Calculated properties

When TlAgO2 (R-3m) is calculated with PBEsol, the volume is 16.1 Å³/atom.
We ran PET-MAD-S 1.6+D3(BJ) (machine-learned potential) on barium hexafluoroplumbate (BaPbF6) (R-3) (remark: without LO-TO splitting) and found that its top optical phonon is 517 cm-1.
We ran vdW-DF3-opt1 on In2Ca6O (Fm-3m) and found that its density of states within about 0.2 eV of the Fermi level is 1.081 states/eV per atom.
We ran HSE06 on Mo2TaHfGe2 (P4mm) and found that its lowest optical phonon at the zone centre (negative if imaginary) is 80.23 cm⁻¹.
When Pd2Ta2GeSi (Pmc21) is calculated with PBEsol+DMFT, the computed band gap is 0.00 eV.
We ran HLE16 on BaNa4As2 (R-3m) (biaxial ε∥ = +3%, (10-10) plane) and found that its mean electron mass is 0.18 m_e.
We ran HSE06 on Sn4Mg3GeO8 (Pm) (at 4.5 GPa) and found that its computed band gap is 0.70 eV.
We ran PET-OMat-S (machine-learned potential) on V3Se4 (P-1) (-0.75% uniaxial strain along [001]) and found that its volume is 17.9 Å³/atom. Experimentally, unstrained V3Se4 (C2/m) has a volume of 18.24 Å³/atom (diffraction).
When PF3 (P63) (at 4 GPa) is calculated with rev-vdW-DF2, the volume is 13.5 Å³/atom.
We ran PBEsol on Mo3B4 (Immm) (remark: without LO-TO splitting) and found that its top optical phonon is 784 cm-1.
We ran HSE06 on Pd6CoFe (P4/mmm) (biaxial ε∥ = -0.75%, (001) plane) and found that its computed band gap is 0.00 eV.
We ran r²SCAN on SnGaPt6 (Fm-3m) (at 6 GPa) and found that its density of states within about 0.2 eV of the Fermi level is 0.467 states/eV per atom.
We ran PBEsol on Ru3Mo (Pmm2) and found that its volume is 13.8 Å³/atom.
When AlNiMoTa (F-43m) (uniaxial strain ε = -0.75% along [001]) is calculated with r²SCAN, the density of states within about 0.2 eV of the Fermi level is 0.345 states/eV per atom, the mean Fermi velocity is 2.229 10⁵ m/s, the energy relative to the unstrained cell is 0.622 meV/atom and the uniaxial stress, positive in tension is -1.702 GPa.
We ran rSCAN on Sn2Hg2STe3 (Pmmm) (keeping the Pb2Sn2STe3 lattice) and found that its density of states within about 0.2 eV of the Fermi level is 0.376 states/eV per atom.
We ran PBEsol on Hf3Mn2Pd (P4/mmm) (+1% biaxial strain in the (110) plane) and found that its density of states within about 0.2 eV of the Fermi level is 0.595 states/eV per atom, its energy relative to the unstrained cell is 2.480 meV/atom and its mean in-plane stress, positive in tension is 2.475 GPa.
We ran PET-MAD-S 1.6+D3(BJ) (machine-learned potential) on C9H6FeO8 (P-1) (at 1 GPa) (remark: without LO-TO splitting) and found that its top optical phonon is 3183 cm-1.
We ran PBEsol on CsMgIrCl6 (P312) and found that its density is 3.531 g/cm³, its mean distance to the nearest neighbour is 2.477 Å, its lattice constant a is 6.256 Å, its lattice constant c is 7.799 Å and its mean distance from the Cs site to its 6 nearest neighbours is 3.409 Å.
When ScBiO4 (Cmmm) is calculated with PBEsol, the volume is 12.9 Å³/atom.
We ran PBEsol on TiNbNi2Zn2 (P-3m1) (-0.75% biaxial strain in the (0001) plane) and found that its volume is 13.0 Å³/atom.
We ran PBEsol on silver bifluoride (AgHF2) (P63/mmc) (biaxial ε∥ = +2.4%, (0001) plane) and found that its computed smallest direct gap is 1.387 eV.
We ran SevenNet-l3i5 (machine-learned potential) on RuW5Ti6 (Immm) and found that its volume is 15.8 Å³/atom.
When Ti2NaO4 (Pnma) is calculated with vdW-DF2, the volume is 11.1 Å³/atom. Experimentally, Ti2NaO4 (Pnma) has a volume of 10.51 Å³/atom (diffraction).
When MgPd5 (C2/m) is calculated with HSE06, the energy of formation is -0.43 eV/atom.
We ran r²SCAN on Hf3Mg5 (I4/mmm) and found that its energy of formation is 0.19 eV/atom.
We ran B3LYP on In2AuAsS2 (I-4m2) (keeping the AgIn2AsS2 lattice) and found that its computed smallest direct gap is 0.268 eV.
When CdHg4Se3STe (C2221) (-1% biaxial strain in the (010) plane) is calculated with HSEsol, the volume is 28.5 Å³/atom.
We ran HSE06+D3(BJ) on MoNb2S2Se4 (P3m1) (remark: doubtful: it includes the strain energy of another functional's geometry) and found that its energy of formation is -0.91 eV/atom.
We ran HSEsol on Au5Pd4 (C2/m) and found that its density of states within about 0.2 eV of the Fermi level is 0.230 states/eV per atom.
When W3Ti2Ta3 (Immm) (uniaxial strain ε = +0.8% along [001]) is calculated with OFR2, the density of states within about 0.2 eV of the Fermi level is 1.043 states/eV per atom.
We ran PBEsol on Li5RuO4 (C2/m) and found that its largest spin moment on one atom is 2.134 μB.
We ran HSE06 on CdKPS4 (I-4) and found that its mean electron mass is 0.58 m_e.